First-principles data

| Crystal | Symmetry | Case | Method | Remark | Result | measured |
|---|---|---|---|---|---|---|
| Al3AgLi2O6 | C2/m | biaxial ε_∥ = -2.4%, (001) plane | MACE-MPA-0 (machine-learned potential) | - | E_strain 9.127 meV atom⁻¹; average in-plane normal stress (+ tensile, − compressive) -6.646 GPa | - |
| NiKS6I | P312 | - | MACE-MPA-0 (machine-learned potential) | doubtful: it relaxed to a cell whose proportions differ from the given one's by over 8% | frequency of the lowest Γ-point optical mode (negative values denote imaginary frequencies) -163.4 cm⁻¹ | - |
| La4Sb3 | I-43d | - | PBEsol | - | V/N 31.3 Å3/atom | volume = 31.89 Å³/atom (diffraction) |
| C | Fd-3m | - | PBEsol | - | V/N 5.6 Å3/atom | volume = 5.67 Å³/atom (diffraction) |
| Sc4InN5 | I4/m | -0.8% biaxial strain in the (100) plane | PBE | - | V/N 11.7 Å3/atom | - |
| NiSi2 | Fm-3m | [001], [110] shear strain component = +0.75% | PBE | - | DOS within ~0.2 eV of E_F 0.304 states/eV per atom; mean magnitude of the group velocity on the Fermi surface 6.832 10⁵ m/s; E_strain 0.170 meV atom⁻¹; shearing stress 0.553 GPa | - |
| Zr2VNb2N5 | R3m | - | PBEsol | - | ΔE_f -1.48 eV atom⁻¹ | - |
| alpha-MoSi2 | I4/mmm | - | PBE | - | frequency of the lowest Γ-point optical mode (negative values denote imaginary frequencies) 266.7 cm⁻¹ | - |
| PbMgO2 | P4/nmm | - | rev-vdW-DF2 | - | density 5.988 g/cm3; mean nearest-neighbour (NN) spacing 2.167 Å; lattice parameter along the a axis 3.997 Å; unit cell dimension c 9.146 Å; ⟨d⟩ from the Pb site to its 4 NNs 2.335 Å | - |
| SnHfTe4 | P-3m1 | - | rev-vdW-DF2 | - | bulk modulus 27 GPa | - |
| Co3Mn5 | Im-3m | - | MACE-MPA-0 (machine-learned potential) | - | V/N 11.8 Å3/atom | - |
| VWNb2O8 | Cmm2 | - | r2SCAN | not the ground state | V/N 11.2 Å3/atom | - |
| rutile VO2 | P42/mnm | - | PW91 | - | DOS within ~0.2 eV of E_F 0.485 states/eV per atom; spin polarization near the Fermi level 90.66 %; maximum site-projected spin moment 0.910 Bohr magnetons | - |
| TiZrN2 | P4/mmm | - | PBE | - | ΔE_f -1.69 eV atom⁻¹ | - |
| ZrHf3O8 | P-42m | (001) biaxial strain, ε_∥ = -3.6%, ε_⊥ = 0 | r2SCAN | - | E_strain 64.11 meV atom⁻¹; average in-plane normal stress (+ tensile, − compressive) -27.35 GPa | - |
| SnSiO4 | Cmmm | biaxial ε_∥ = +0.5%, (001) plane | PBEsol | - | lattice parameter along the a axis 6.307 Å; length of lattice vector b 6.469 Å; unit cell dimension c 2.947 Å; density 5.823 g/cm3; mean nearest-neighbour (NN) spacing 1.844 Å; shortest Si–neighbor distance in the first coordination shell 1.770 Å | - |